Measurements on FeTe2 (Pnnm) find a volume of 21.44 Å³/atom (diffraction). We ran vdW-DF3-opt2 on orthorhombic FeTe2 and found that its volume is 21.0 Å³/atom.

In the lab, CuFe2S3 (Pnma) shows a bulk modulus of 55.3 GPa (orthorhombic cubanite, single crystal, 300 K, single-crystal X-ray compression). We ran GGA-PBEsol on orthorhombic CuFe2S3 (remark: it relaxed far from the starting structure) and found that its bulk modulus is 65 GPa.

In the lab, GaAs (F-43m) shows a zone-centre TO phonon of 270 cm⁻¹ (zincblende, k = 0). We ran revPBE+D3 on zinc-blende GaAs (F-43m) and found that its TO phonon at Γ is 269 cm⁻¹.

Experiment gives CuSbS2 (orthorhombic chalcostibite, Pnma) a highest zone-centre phonon of 332 cm⁻¹ (film, Raman spectroscopy). When chalcostibite CuSbS2 is calculated with MS2 (remark: without LO-TO splitting), the top optical phonon is 338 cm-1.

In the lab, Hf5Sn3 (P63/mcm) shows a = 8.36, c = 5.71 Å (D8_8). We ran rVV10 on hexagonal Hf5Sn3 (P63/mcm) and found that its lattice constant a is 8.479 Å and its lattice constant c is 5.750 Å.

In experiments on Ni2B (I4/mcm), the volume is 8.82 Å³/atom (diffraction). We ran LAK on tetragonal Ni2B (I4/mcm) and found that its volume is 8.9 Å³/atom.

Experimentally, Bi2Mo3O12 (P21/c) has a band gap of 2.88 eV. When Bi2Mo3O12 (P21/c) (on the r2SCAN structure) is calculated with G₀W₀@HSE06, the calculated least direct gap is 4.48 eV.

When hexagonal Ti2InC (P63/mmc) is calculated with PBEsol, at 300 K with vibrations, on the crystal relaxed again in that, the volume is 14.8 Å³/atom.